DFT results

formula & space group & case & method & remark & result & expt. \\
\hline
CoFePdNi & P2/m & - & hybrid DFT (HSE06) & - & magnetic moment 1.59 μB per atom & CoFePdNi (alloy, Fm-3m): saturation moment per atom = 1.453 μB (50 K, isothermal magnetization) \\
NbCo & P2/m & - & DFT (PBEsol) & - & computed band gap 0.00 eV & - \\
CdSnTe$_2$ & P4/mmm & - & DFT (r2SCAN) & - & volume 30.0 Å³ per atom & - \\
Al$_3$LaNi$_2$ & P6/mmm & neutral La-site vacancy (V$_{\mathrm{La}}$), 36-atom cell, μ$_i$ = μ$_i$(pure element) & rev-vdW-DF2 & doubtful: it includes the strain energy of another functional's geometry & formation energy 4.60 eV & - \\
Y3TaPd12 & P4/mmm & neutral Pd vacancy (site 2 of 5), 32-atom cell, from the pure elements & DFT (r2SCAN) & - & formation energy 2.10 eV & - \\
As$_4$Ga$_8$P$_3$Sb & Pm & substitutional Se on the As site (Se$_{\mathrm{As}}$) (site 2 of 4), site fraction 1/8 & hybrid DFT (HSE06) & doubtful: it includes the strain energy of another functional's geometry & substitution energy 0.71 eV & - \\
AgHg$_2$InSe$_4$ & Ama2 & - & hybrid DFT (HSE06) & - & computed band gap 0.00 eV & - \\
La$_2$Pt$_3$Sn & P6$_3$/mmc & substitutional Al on the Sn site (Al$_{\mathrm{Sn}}$), site fraction 1/6 & DFT (PBEsol) & - & substitution energy -0.06 eV & - \\
Au$_2$Ga$_2$Sn & P6$_3$/mmc & - & hybrid DFT (HSE06) & - & computed band gap 0.00 eV & - \\
AsCsMn & P4/nmm & neutral antisite Mn on the As sublattice (Mn$_{\mathrm{As}}$), simulation box of 24 atoms & DFT (PBEsol) & - & spin polarisation near the Fermi level 2.89 %; net spin moment of the cell 5.274 μB; largest spin moment on one atom 3.468 μB & - \\
Ti4NbGa3 & I4/mcm & (101) surface, 11.2 Å film & hybrid DFT (HSE06) & - & magnetic moment 0.42 μB per atom & - \\
Au$_2$MgMn & P4/mmm & (110) surface plane, 9.1 Å thick film & PBEsol+DMFT & - & largest lasting moment of a d shell in the paramagnet 3.860 μB; largest instantaneous moment of a d shell 3.923 μB & - \\
BaAu2GaAl & I-4m2 & - & WC & - & density of states within about 0.4 eV of the Fermi level 0.509 states/eV per atom & - \\
Al$_{12}$Ru & Im$\bar{3}$ & (001) surface plane, 3.7 Å thick film & DFT (PBEsol) & - & surface energy 1.28 J/m² & - \\
CHfNTa & P3m1 & (11$\bar{2}$0) surface plane, 9.3 Å thick film & DFT (r2SCAN) & - & mean distance to the nearest neighbour 2.141 Å; distance between the film's outermost nuclei 7.899 Å; shortest distance between two atoms 2.044 Å & - \\
As$_2$Ge$_2$Te$_5$ & P$\bar{3}$m1 & substitutional Cd on the Ge site (Cd$_{\mathrm{Ge}}$), site fraction 1/8 & rev-vdW-DF2 & - & substitution energy -0.38 eV & - \\